First-principles data

Experimentally, Sb2Te3 (R-3m) has a volume of 31.97 Å³/atom (302 K, diffraction).
Q: What does DFT-LDA give for α-Sb2Te3?
A: The volume is 31.4 Å³ per atom.

Q: What does DFT (PBEsol) give for orthorhombic CsRb2AuF4 (space group Imm2, #44)?
A: The volume is 21.6 Å³ per atom.

Task: estimate the BEEF-vdW result for tetragonal ZrTi2CdIn2 (space group I4/mmm, #139).
Answer: volume 20.3 Å³ per atom

Task: estimate the r2SCAN meta-GGA result for triclinic Sc3In3SnGe2Al3 (space group P-1, #2).
Answer: volume 20.0 Å³ per atom

Measurements on GdVO4 (I41/amd) find a volume of 13.63 Å³/atom (diffraction).
Task: estimate the r2SCAN meta-GGA result for GdVO4 (space group P4/nbm).
Answer: volume 12.1 Å³ per atom

Q: What does PET-OMAD-S (machine-learned potential) give for tetragonal CuAuSn (space group I4/mmm, #139)?
A: The volume is 17.7 Å³ per atom.

Experimentally, CaO (Fm-3m) has a volume of 13.92 Å³/atom (300 K, diffraction).
Q: What does r2SCAN meta-GGA give for zinc-blende CaO?
A: The volume is 17.7 Å³ per atom.

Task: estimate the SevenNet-0 (machine-learned potential) result for orthorhombic Sc2Se3 (space group Pnma, #62) ((001) in-plane biaxial strain of +1.5%).
Answer: volume 21.6 Å³ per atom

Task: estimate the DFT (PBEsol) result for monoclinic Zr6Al3CN2 (space group C2/m, #12).
Answer: volume 16.3 Å³ per atom

Q: What does DFT (PBEsol) give for Rb3TlSi2Se6 (space group P1)?
A: The volume is 31.9 Å³ per atom.

Q: What does r2SCAN-L give for rhombohedral CuAlTe2 (space group R3m, #160) (+3% strain applied along the [1-100] axis)?
A: The volume is 28.0 Å³ per atom.

Experiment gives Nb3Ga2 (P4/mbm) a volume of 16.77 Å³/atom (diffraction).
Task: estimate the MACE-MPA-0 (machine-learned potential) result for tetragonal Nb3Ga2 (space group P4/mbm, #127).
Answer: volume 16.9 Å³ per atom

Task: estimate the r2SCAN meta-GGA result for rhombohedral GaAlP2 (space group R3m, #160) (under an applied pressure of 3 GPa).
Answer: volume 19.7 Å³ per atom

Measurements on unstrained TiCu2Al (Fm-3m) find a volume of 13.66 Å³/atom (diffraction).
Q: What does DFT (PBEsol) give for cubic TiCu2Al (space group Fm-3m, #225) ((110) in-plane biaxial strain of +1%)?
A: The volume is 13.4 Å³ per atom.

Q: What does DFT-LDA give for monoclinic GaAl3N2As2 (space group Cm, #8)?
A: The volume is 15.3 Å³ per atom.

Task: estimate the DFT (PBEsol) result for tetragonal Zr2MoMg (space group P4/mmm, #123).
Answer: volume 19.9 Å³ per atom

Task: estimate the r2SCAN meta-GGA result for cubic Ir2CuSn (space group Fm-3m, #225).
Answer: volume 14.9 Å³ per atom

Task: estimate the r2SCAN+SOC result for tetragonal MoRu2IrAl2 (space group I4mm, #107).
Answer: volume 13.7 Å³ per atom

Task: estimate the r2SCAN+D3(BJ) result for rhombohedral Sc5N4 (space group R-3m, #166).
Answer: volume 12.7 Å³ per atom

Q: What does r2SCAN meta-GGA give for orthorhombic MgZr2O5 (space group Cmcm, #63)?
A: The volume is 13.5 Å³ per atom.

Q: What does vdW-DF2 give for hexagonal Ti4ZnC2Sb (space group P-6m2, #187)?
A: The volume is 15.4 Å³ per atom.

Task: estimate the DFT (PBEsol) result for orthorhombic AlGaPSb (space group Pmc21, #26).
Answer: volume 24.2 Å³ per atom

Q: What does rVV10 give for AsOF (space group P21)?
A: The volume is 16.6 Å³ per atom.

Task: estimate the EAM (force field) result for cubic W3Ti (space group Fm-3m, #225).
Answer: volume 16.3 Å³ per atom